formula & symmetry & case & functional & remark & result & lab value \\
\hline
rhombohedral GaN$_2$Y & R$\bar{3}$m & - & PET-OMAD-S+D3(BJ) (machine-learned potential) & doubtful: the cell is unstable against strain in DFT & second-order elastic constant C$_{44}$ 63.55 GPa; ν$_{VRH}$ 0.373; longitudinal sound speed in the polycrystalline material 6.074 km s⁻¹; v$_t$ (polycrystal) 2.737 km s⁻¹; Debye temperature from elastic constants 407.0 K & - \\
tetragonal Cd$_4$GeO$_8$Si & I$\bar{4}$ & - & SevenNet-0 (machine-learned potential) & - & lowest optical phonon frequency at Γ (imaginary shown as negative) 54.48 cm⁻¹ & - \\
cubic Cr$_2$CsO$_6$ & Fd$\bar{3}$m & in the unit cell of CsMo$_2$O$_6$ & LDA & - & net magnetic moment μ 0.09 μB/atom & - \\
monoclinic CdMg$_4$O$_6$Zn & P2/m & - & SevenNet-0+D3(BJ) (machine-learned potential) & - & mean atomic volume 10.1 Å³ per atom & - \\
Sn3GeSi3 & Cm & - & r²SCAN & - & a 13.83 Å; lattice constant b 4.202 Å; c 12.72 Å; crystal density 4.633 g/cm³; mean distance to the closest neighbouring atom 2.479 Å; conventional unit cell angle β 95.76 deg & - \\
monoclinic CdMg$_3$O$_8$Zn$_4$ & Pm & [001] axis strained uniaxially by +1% & PBE+D4 & - & calculated min. direct gap 0.873 eV & - \\
monoclinic Au$_3$Pd & C2/m & (100) in-plane biaxial strain of +0.8% & GGA-PBE & - & electronic DOS in a window of about ±0.2 eV centered on the Fermi energy 0.347 states/eV per atom; mean in-plane stress σ$_∥$ (positive = tensile) 1.216 GPa & - \\
NbNi3 & Pmmn & +1.5% biaxial strain in the (001) plane, other dimensions held & GGA-PBEsol & - & electronic DOS in a window of about ±0.2 eV centered on the Fermi energy 0.668 states/eV per atom; energy difference ΔE with respect to the unstrained lattice 7.957 meV atom⁻¹; mean in-plane stress σ$_∥$ (positive = tensile) 7.378 GPa & - \\
monoclinic Al$_3$As$_3$InP & Pm & - & PBE0 & - & calculated min. direct gap 2.642 eV & - \\
monoclinic Hg4SSeTe2 & #10 & - & GGA-PBE & - & mean atomic volume 26.0 Å³ per atom & - \\
rhombohedral As$_3$Ga$_2$In$_3$P$_2$ & R3m & (0001) in-plane biaxial strain of -0.5% & r²SCAN & - & a 4.113 Å; c 51.03 Å; crystal density 5.134 g/cm³; mean distance to the closest neighbouring atom 2.493 Å; shortest center-to-vertex distance in the Ga coordination polyhedron 2.443 Å; longest Ga–neighbour distance in the first coordination sphere 2.499 Å & - \\
tetragonal SSeZn$_2$ & P$\bar{4}$m2 & (001) in-plane biaxial strain of +2.25% & rVV10 & - & mean atomic volume 22.4 Å³ per atom & - \\
Fe3InO6 & R3 & - & GGA-PBE & - & formation enthalpy -1.29 eV per atom & - \\
tetragonal C$_2$NbTi & P4/mmm & - & GGA-PBE & - & resistivity–mean free path product in the basal plane 9.788 10⁻¹⁶ Ω m²; c-axis resistivity–mean free path product 9.469 10⁻¹⁶ Ω m² & - \\
Mn2TlS2 & I4/mmm & - & PET-OMat-S (machine-learned potential) & doubtful: it relaxed to a cell whose proportions differ from the given one's by over 8% & formation enthalpy -0.41 eV per atom & - \\
tetragonal NiZr$_2$ & I4/mcm & (001) in-plane biaxial strain of -2.4% & LDA & - & perpendicular strain ε$_⊥$ along the (001) normal 2.867 % & - \\
sinoite (N$_2$OSi$_2$) & - & - & MACE-MPA-0 (machine-learned potential) & - & mean atomic volume 12.2 Å³ per atom & volume = 11.82 Å³/atom (diffraction) \\
NbSnS2Se2 & P3m1 & - & GGA-PBE & - & electronic DOS in a window of about ±0.2 eV centered on the Fermi energy 0.406 states/eV per atom & - \\
rhombohedral BiO$_6$ScY$_2$ & R3 & - & SevenNet-0 (machine-learned potential) & - & compression modulus 135 GPa & - \\
Ga2LuAlO6 & R3 & - & HSE06@PBE & - & calculated energy band gap 5.09 eV & - \\
orthorhombic BaO$_6$SrTiZr & Pmmm & - & GGA-PBE & - & mean atomic volume 13.7 Å³ per atom & - \\
monoclinic NbO$_{10}$TaV$_2$ & Pm & - & revPBE & doubtful: it includes the strain energy of another functional's geometry & formation enthalpy -2.40 eV per atom & - \\
perovskite ZnKF3 & #221 & +1% uniaxial strain along [001] & GGA-PBEsol & without LO-TO splitting & highest phonon wavenumber at q = 0 (without LO–TO splitting) 427 cm⁻¹ & unstrained ZnKF3 (Pm-3m): highest zone-centre phonon = 408.1 cm⁻¹ (single crystal, infrared reflectivity at room temperature) \\
ilmenite-type LiO$_3$Ta & - & - & GGA-PBE & doubtful & effective mass of electrons 2.93 mₑ & - \\